[DFT-LDA] CoNi in Pmma, under 20 GPa pressure (remark: doubtful): magnetocrystalline anisotropy energy (positive for an easy axis) = -0.007 meV per atom, E_MCA/V (easy axis positive) = -0.118 MJ/m³ [observed: Co0.5Ni0.5 (alloy, Fm-3m) at ambient pressure: magnetic anisotropy constant = -0.0108 MJ/m³ (293 K, K1; composition in %)]
[DFT-LDA] Mn3PbGe2 in P6/mmm (remark: doubtful): magnetocrystalline anisotropy energy (positive for an easy axis) = -0.153 meV per atom
[DFT-LDA] HfCoPdIn in P4/nmm: magnetocrystalline anisotropy energy (positive for an easy axis) = 0.037 meV per atom, E_MCA/V (easy axis positive) = 0.371 MJ/m³, orbital moment m_orb of the most strongly magnetic element = 0.068 μB
[GGA-PBEsol] Co2NiPd3 in P3m1 (remark: doubtful): magnetocrystalline anisotropy energy (positive for an easy axis) = 0.178 meV per atom, E_MCA/V (easy axis positive) = 2.236 MJ/m³
[DFT-LDA] VFeCoNi in Pmmm (remark: doubtful): magnetocrystalline anisotropy energy (positive for an easy axis) = -0.002 meV per atom, E_MCA/V (easy axis positive) = -0.037 MJ/m³
[GGA-PBEsol] ScMnPb in P4/nmm, constrained to the ScMnGe lattice (remark: doubtful): magnetocrystalline anisotropy energy (positive for an easy axis) = 0.574 meV per atom, E_MCA/V (easy axis positive) = 5.724 MJ/m³
[GGA-PBEsol] FeCo2Pt in P4/mmm (remark: doubtful): magnetocrystalline anisotropy energy (positive for an easy axis) = 0.017 meV per atom, E_MCA/V (easy axis positive) = 0.232 MJ/m³
[rVV10] TaMnCu6 in P4/mmm, constrained to the TaMnNi6 lattice (remark: doubtful): magnetocrystalline anisotropy energy (positive for an easy axis) = -0.504 meV per atom, E_MCA/V (easy axis positive) = -6.693 MJ/m³
[GGA-PBEsol] CoAg in R-3m, under 8 GPa pressure (remark: doubtful): magnetocrystalline anisotropy energy (positive for an easy axis) = -0.089 meV per atom, E_MCA/V (easy axis positive) = -1.090 MJ/m³
[GGA-PBEsol] Ir3Co in I4/mmm, +1% uniaxial strain parallel to [001] (remark: doubtful): magnetocrystalline anisotropy energy (positive for an easy axis) = -0.478 meV per atom, E_MCA/V (easy axis positive) = -5.788 MJ/m³
[DFT-LDA] Fe3Al in Fm-3m, -2% biaxial strain in the (111) plane (remark: doubtful): magnetocrystalline anisotropy energy (positive for an easy axis) = -0.011 meV per atom, E_MCA/V (easy axis positive) = -0.172 MJ/m³, orbital moment m_orb of the most strongly magnetic element = 0.017 μB, strain energy per atom = 14.28 meV per atom, mean biaxial stress (tension positive) = -11.54 GPa [observed: unstrained Fe3Al (Fm-3m): magnetic anisotropy constant = -0.008 MJ/m³ (298 K, annealed, fully ordered, 13.9 wt% Al)]
[GGA-PBEsol] FePt3 in I4/mmm (remark: doubtful): magnetocrystalline anisotropy energy (positive for an easy axis) = -0.139 meV per atom, E_MCA/V (easy axis positive) = -1.551 MJ/m³ [observed: FePt3 (chemically disordered, Fm-3m): magnetic anisotropy constant = 0.006 MJ/m³ (film, uniaxial Ku, disordered by ion irradiation)]
[GGA-PBEsol] VPt3 in I4/mmm, on the lattice of VAg3 (remark: doubtful): magnetocrystalline anisotropy energy (positive for an easy axis) = -0.024 meV per atom
[GGA-PBEsol] RaMn2Bi2 in I4/mmm (remark: not the ground state; doubtful): magnetocrystalline anisotropy energy (positive for an easy axis) = 1.312 meV per atom, E_MCA/V (easy axis positive) = 7.380 MJ/m³
[DFT-LDA] FePt4Zn in P4/mmm, (001) in-plane biaxial strain of -3% (remark: doubtful): magnetocrystalline anisotropy energy (positive for an easy axis) = 0.810 meV per atom, E_MCA/V (easy axis positive) = 9.650 MJ/m³
[GGA-PBEsol] CoNi4 in I4/mmm (remark: doubtful): magnetocrystalline anisotropy energy (positive for an easy axis) = -0.005 meV per atom, E_MCA/V (easy axis positive) = -0.082 MJ/m³ [observed: Co0.2Ni0.8 (alloy, Fm-3m): magnetic anisotropy constant = -0.0004 MJ/m³ (293 K, K1; composition in %)]
[rVV10] MnTaMoIr in P42/mmc (remark: doubtful): magnetocrystalline anisotropy energy (positive for an easy axis) = 0.049 meV per atom, E_MCA/V (easy axis positive) = 0.503 MJ/m³
[GGA-PBEsol] CoPt5 in P4/mmm (remark: doubtful): magnetocrystalline anisotropy energy (positive for an easy axis) = 0.143 meV per atom, E_MCA/V (easy axis positive) = 1.596 MJ/m³
[GGA-PBEsol] Co4Fe3Ni in P-4m2, under 6 GPa pressure (remark: doubtful): magnetocrystalline anisotropy energy (positive for an easy axis) = -0.025 meV per atom, E_MCA/V (easy axis positive) = -0.377 MJ/m³
[DFT-LDA] Sc2FeCo3 in R-3m, +1.6% biaxial strain in (0001), no Poisson relaxation (remark: doubtful): magnetocrystalline anisotropy energy (positive for an easy axis) = -0.076 meV per atom, E_MCA/V (easy axis positive) = -0.951 MJ/m³, orbital moment m_orb of the most strongly magnetic element = 0.040 μB, strain energy per atom = 7.984 meV per atom, mean biaxial stress (tension positive) = 5.924 GPa
[GGA-PBEsol] MnCuS2 in R-3m, constrained to the MnPdS2 lattice (remark: doubtful): magnetocrystalline anisotropy energy (positive for an easy axis) = -0.085 meV per atom, E_MCA/V (easy axis positive) = -0.893 MJ/m³
[BEEF-vdW] AlB2-type CrB2 in P6/mmm, +3% biaxial strain in the (0001) plane, other dimensions held (remark: doubtful): magnetocrystalline anisotropy energy (positive for an easy axis) = 0.041 meV per atom, E_MCA/V (easy axis positive) = 0.814 MJ/m³, orbital moment m_orb of the most strongly magnetic element = -0.027 μB, strain energy per atom = 26.38 meV per atom, mean biaxial stress (tension positive) = 17.53 GPa
[DFT-LDA] CoPd3 in Cmmm (remark: doubtful): magnetocrystalline anisotropy energy (positive for an easy axis) = 0.026 meV per atom, E_MCA/V (easy axis positive) = 0.306 MJ/m³ [observed: Co0.25Pd0.75 (alloy, Fm-3m): magnetic anisotropy constant = 0.07 MJ/m³ (perpendicular film anisotropy Ku = MsHk/2, 50 nm sputtered film on MgO seed, nominal composition, approximate)]
[GGA-PBEsol] CrPd2Ag in P4/mmm, under 8 GPa pressure (remark: doubtful: differences from other cells or methods may come from unequal k-meshes, smearings or other settings): magnetocrystalline anisotropy energy (positive for an easy axis) = -0.002 meV per atom, E_MCA/V (easy axis positive) = -0.024 MJ/m³
[GGA-PBEsol] TaFeIrNi in Pmmm (remark: doubtful): magnetocrystalline anisotropy energy (positive for an easy axis) = 0.061 meV per atom, E_MCA/V (easy axis positive) = 0.753 MJ/m³
[GGA-PBEsol] L10 CoPt in P4/mmm (remark: doubtful): magnetocrystalline anisotropy energy (positive for an easy axis) = 0.678 meV per atom, E_MCA/V (easy axis positive) = 8.409 MJ/m³, orbital moment m_orb of the most strongly magnetic element = 0.089 μB [observed: magnetic anisotropy constant = 4.9 MJ/m³]
[GGA-PBEsol] MnFe2Pt in I-4m2, constrained to the MoFe2Pt lattice (remark: doubtful): magnetocrystalline anisotropy energy (positive for an easy axis) = -0.577 meV per atom, E_MCA/V (easy axis positive) = -7.182 MJ/m³
[GGA-PBEsol] FeIr2Zn in P4/mmm, (001) in-plane biaxial strain of +1% (remark: doubtful): magnetocrystalline anisotropy energy (positive for an easy axis) = -0.125 meV per atom, E_MCA/V (easy axis positive) = -1.519 MJ/m³
[GGA-PBEsol] FeCu2Ga in P4/mmm (remark: doubtful): magnetocrystalline anisotropy energy (positive for an easy axis) = -0.022 meV per atom, E_MCA/V (easy axis positive) = -0.304 MJ/m³
[DFT-LDA] Fe5Pt4Ni in Pmmm (remark: doubtful): magnetocrystalline anisotropy energy (positive for an easy axis) = -0.408 meV per atom, E_MCA/V (easy axis positive) = -5.217 MJ/m³
[GGA-PBEsol] Co3Pt2 in P-3m1, constrained to the Co3Ni2 lattice (remark: doubtful): magnetocrystalline anisotropy energy (positive for an easy axis) = 0.062 meV per atom, E_MCA/V (easy axis positive) = 0.954 MJ/m³
[GGA-PBEsol] Fe4CoTl5 in P4/mmm (remark: doubtful): magnetocrystalline anisotropy energy (positive for an easy axis) = -0.049 meV per atom